Simulation summary

| Crystal | Space group | Case | Theory | Remark | Result | experimental value |
|---|---|---|---|---|---|---|
| α-Zr | P6₃/mmc, hexagonal | under 2 GPa | PBEsol | - | density of states within about 0.2 eV of the Fermi energy 1.002 states/eV per atom; directionally averaged bare plasma frequency 4.262 eV; ω_p (basal plane) 4.064 eV; intraband plasma energy for polarisation parallel to the c axis 4.631 eV; orientationally averaged ρλ figure of merit 12.04 10⁻¹⁶ Ω m²; in-plane ρ_0 × λ (⊥ c) 14.26 10⁻¹⁶ Ω m² | - |
| KLaSn2O6 | Amm2 | -2% biaxial strain in the (010) plane | PBE | - | hole effective mass (harmonic mean over directions) 1.792 mₑ; ⟨σ_∥⟩ (tension positive) -6.135 GPa | - |
| TaSi₃C₄ | P3m1, trigonal | uniaxially strained by -1.5% along [112̄0] | WC | - | density of states within about 0.4 eV of the Fermi energy 0.158 states/eV per atom | - |
| InYBN₃ | I4mm, tetragonal | - | PBE | - | volumetric mass density 5.273 g cm⁻³; mean distance to the closest neighbouring atom 1.677 Å; lattice parameter a 3.771 Å; c-axis lattice parameter 11.36 Å; mean bond length between the B site and its 6 nearest neighbours 2.260 Å | - |
| LiNaClBr | R3m, rhombohedral | - | PBE | - | volume per atom 22.0 Å³ per atom | - |
| Na | Im3̄m, cubic | - | PBEsol | - | density of states within about 0.2 eV of the Fermi energy 0.458 states/eV per atom; mean Fermi speed 10.71 10⁵ m/s; G_H 2.82 GPa; E_Hill 7.57 GPa; elastic stiffness c11 8.86 GPa; elastic stiffness c12 7.40 GPa | shear modulus = 2.1 GPa (Voigt-Reuss-Hill average of measured elastic constants), Young's modulus = 6.8 GPa (bcc, 298 K), C11 = 7.59 GPa (bcc), C12 = 6.24 GPa (300 K) |
| MoSeTe | - | sheet, ε_biax = +3% in plane | PBEsol | doubtful | CBM depth below vacuum 4.52 eV | - |
| WN | Fm-3m | - | PET-OMat-S (machine-learned potential) | - | energy relative to the WC-type phase 418.4 meV/atom | - |
| VTaO₅ | P2₁/m, monoclinic | biaxial ε_∥ = -1.5%, (010) plane | PET-OMat-S (machine-learned potential) | - | strain energy 4.644 meV/atom; ⟨σ_∥⟩ (tension positive) -3.862 GPa | - |
| AlCoMnV | F4̄3m, cubic | keeping the NbMnCoAl lattice | SevenNet-0 (machine-learned potential) | without LO-TO splitting | maximum zone-center phonon frequency (no LO-TO splitting) 267 1/cm | - |
| GaN | P6₃/mmc, hexagonal | - | PBE+D2 | - | computed energy band gap 1.28 eV | GaN (wurtzite, P63mc): band gap = 3.5 eV |
| BiSbTe₃ | - | sheet, ε_biax = +1.5% in plane | PBEsol | - | E_vac − E_VBM 5.26 eV | - |
| CaPd2Ge2 | I4/mmm | +3% biaxial strain in the (001) plane | PBEsol | - | density of states within about 0.2 eV of the Fermi energy 0.523 states/eV per atom; strain energy 7.557 meV/atom; ⟨σ_∥⟩ (tension positive) 2.301 GPa | - |
| YMo4N5 | P4/mmm | +1.5% uniaxial strain along [001] | PBEsol | - | lattice parameter a 7.282 Å; c-axis lattice parameter 3.322 Å; volumetric mass density 5.115 g cm⁻³; mean distance to the closest neighbouring atom 1.936 Å; shortest bond length from Mo to its first coordination sphere 1.888 Å; first-shell Mo bond distance (max.) 1.940 Å | - |
| Ga8P3As3Sb2 | Pm | - | r2SCAN | - | volume per atom 23.2 Å³ per atom | - |
| corderoite (Hg₃S₂Cl₂) | - | under 1 GPa | PBE+D3(BJ) | - | lowest ω_opt(Γ) (< 0 if imaginary) 33.92 1/cm | - |